Computed values

| crystal | space group | theory | result | experiment |
|---|---|---|---|---|
| Th-Ir-Be compound ThIr2Be2 | I4/mmm, no. 139 | PBEsol | density 13.90 g/cm³; states at Fermi level 0.35 per eV per atom | - |
| lithium lutetium sulfide LiLu2S3 | Immm, no. 71 | linear response in PBEsol | electron-phonon coupling λ 0.32 | - |
| La-Al compound LaAl | Cmcm, no. 63 | PBE | energy of formation -0.4 eV/atom | - |
| TiTaO4I | Pmm2, no. 25 | r2SCAN+rVV10 | volume 16 Å³/atom | - |
| lithium barium iridium hydride LiBaIrH6 | P3m1, no. 156 | PBEsol | energy of formation -0.5 eV/atom | - |
| RuAsP | P2_1/c, no. 14 | r2SCAN+rVV10 | static permittivity 30 | - |
| strontium osmium antimonide SrOs4Sb12 | Im-3, no. 204 | r²SCAN | net moment 0.0 μB/atom | - |
| chalcopyrite silver aluminum selenide | I-42d, no. 122 | HSE06 | calculated least direct gap 2.30 eV; density 4.90 g/cm³; energy above competing phases -75 meV/atom | band gap = 2.5 eV, density = 5.07 g/cm³ (chalcopyrite, X-ray) |
| xenon dichloride | Ibam, no. 72 | r2SCAN+D3 | highest vibration at Γ, without the longitudinal shift 495 cm⁻¹; frequency of the strongest Raman line 495 cm⁻¹; scattering efficiency of the strongest Raman line above 50 cm⁻¹ 3214.6 10⁻⁹ per cm and steradian; share of the strongest Raman line in the area of all above 50 cm⁻¹, longitudinal ones aside 57 %; scattering efficiency of all the Raman lines above 50 cm⁻¹, longitudinal ones aside 5621.8 10⁻⁹ per cm and steradian | - |
| lithium copper arsenide LiCuAs | F-43m, no. 216 | PBEsol | logarithmic mean energy of the phonons that couple 16.0 meV; London penetration depth without defects 38 nm; coherence length without defects 2729 nm; product of λ and the phonons' mean square energy 205 meV²; thermodynamic critical field at 0 K 2 mT | - |
| potassium strontium tantalum oxide KSrTaO4 | I4mm, no. 107 | r²SCAN | density 6.00 g/cm³; energy above competing phases 23 meV/atom; cohesive energy 6.12 eV/atom | - |
| K2OsNCl5 | Pnma | r²SCAN | electronic permittivity by r2SCAN 3.20 | - |
| Hf4CuP | P4/mcc | r2SCAN+rVV10 | calculated band gap 0.0 eV | - |
| ZnHf(BO3)2 | R-3, no. 148 | r2SCAN+rVV10 | net moment 0.0 μB/atom | - |
| cesium tantalate | Fd-3m, no. 227 | r²SCAN | energy of formation -2.8 eV/atom | - |
| vanadium osmium antimonide V14OsSb | Pm-3m, no. 221 | PBEsol, quasi-harmonic to first order | mean linear thermal expansion at 300 K by PBEsol 7.5 10⁻⁶/K; mean linear thermal expansion from 300 to 1000 K by PBEsol 8.3 10⁻⁶/K; mean Grüneisen parameter at 300 K by PBEsol 1.59; thermal pressure coefficient at 300 K by PBEsol 4.63 MPa/K | - |